Calculated properties

SnSi4C5 in Imm2 was studied in r2SCAN, where its theoretical bandgap equals 1.2 eV.
6H-SiC in P63mc (at 2.5 gigapascals) was studied in PBEsol (remark: without LO-TO splitting), where its highest Γ-point phonon frequency equals 942 cm-1. Measurements on SiC (3C (zinc blende), F-43m) at ambient pressure find a highest zone-centre phonon of 797.5 cm⁻¹ (292 K, FTIR reflectance).